DFT results

WMoN2 in Imm2 / PBEsol / volume per atom 10.0 A^3/atom
TiTaNb2 in P4mm / MACE-MPA-0 (machine-learned potential) / volume per atom 18.0 A^3/atom
rocksalt lead monoselenide, +1.5% uniaxial strain along [001] / SCAN / volume per atom 29.4 A^3/atom; vs observed: unstrained PbSe (Fm-3m): volume 28.71 Å³/atom (diffraction)
KF (potassium fluoride) in #225, at 10 GPa / PBEsol / volume per atom 15.4 A^3/atom; vs observed: KF (Fm-3m) at ambient pressure: volume 19.11 Å³/atom (diffraction)
zinc-blende SiGe in F-43m, -2.4% biaxial strain in the (001) plane / LDA / volume per atom 20.5 A^3/atom
Li2AuSn in #216, at 4 GPa / LDA / volume per atom 15.4 A^3/atom; vs observed: Li2AuSn (F-43m) at ambient pressure: volume 16.68 Å³/atom (diffraction)
CoCuAl3 in #156 / PBEsol / volume per atom 13.8 A^3/atom
MnP-type platinum monosilicide / PBEsol / volume per atom 14.9 A^3/atom; vs observed: volume 14.79 Å³/atom (diffraction)
TiTaCu2 in P-6m2 / r2SCAN / volume per atom 14.8 A^3/atom
ZnTe in F-43m / bond-order (force field) / volume per atom 27.4 A^3/atom; vs observed: volume 28.08 Å³/atom (diffraction)
ScAl3N4 in Cm / PBEsol / volume per atom 11.3 A^3/atom
Li2AuGa in #216 / LDA / volume per atom 14.1 A^3/atom; vs observed: volume 14.81 Å³/atom (diffraction)